First-principles data

## YPtSb (space group F-43m)
HSE06 results
calculated lowest direct bandgap: 0.797 eV
experiment: band gap 0.16 eV (high-temperature resistivity)

## SrNiCuSi (space group R3m)
PBEsol results
E$_{form}$: -0.42 eV atom⁻¹

## As2 Ga1 In3 Sb2 (space group Cm, No. 8)
PBEsol results
incompressibility: 50 GPa

## Hf2 Na2 O5 (space group C2/m, No. 12), +1.5% axial strain along [100] at fixed cross-section
rev-vdW-DF2 results
uniaxial stress (tension positive): 2.320 GPa

## Cu2 Ge1 Te4 Zn1 (space group I$\bar{4}$2m, No. 121), +0.75% [100] uniaxial strain
HISS results
cell volume per atom: 27.2 Å³/atom

## PbSr3S4 (space group P4/mmm)
LDA results
Debye temperature Θ$_D$ from the average sound velocity: 300.5 K

## Bi1 In2 O6 Sb1 (space group Pmn2$_1$, No. 31), +2% [001] uniaxial strain
PET-OMat-S (machine-learned potential) results
strain energy: 2.261 meV per atom
uniaxial stress (tension positive): 2.523 GPa

## Ge2 Pt1 S3 Se3 (space group Cm, No. 8)
LDA results
conduction-band effective mass: 0.42 m0

## Ca1 O4 Pb1 Rb2 (space group P2/m, No. 10)
PBEsol results
conduction-band effective mass: 0.32 m0

## Rh1 Ru1 Sn1 Zn1 (space group F$\bar{4}$3m, No. 216)
SOGGA11 results
density of states N(E) averaged over approximately E$_F$ ± 0.2 eV: 0.322 states/eV per atom
mean Fermi speed: 7.169 10⁵ m/s

## Ca1 Sn1 (space group Cmcm, No. 63)
PBEsol results
cell volume per atom: 29.4 Å³/atom

## ordered BaSe$_{0.5}$Te$_{0.5}$ (space group P4/mmm, No. 123)
revPBE0 results
calculated bandgap energy: 3.27 eV

## In1 Si1 Ti2 (space group P4/mmm, No. 123)
HSEsol results
density of states N(E) averaged over approximately E$_F$ ± 0.2 eV: 0.323 states/eV per atom

## LaBiO2I2 (space group P4mm)
SevenNet-l3i5+D3(BJ) (machine-learned potential) results
E$_{form}$: -2.09 eV atom⁻¹

## La6As2SbBi3 (space group C2/m)
r2SCAN results
E$_{form}$: -1.50 eV atom⁻¹

## Al2 In1 N3 (space group P3m1, No. 156), -2% [0001] uniaxial strain
HSE06 results
calculated lowest direct bandgap: 2.498 eV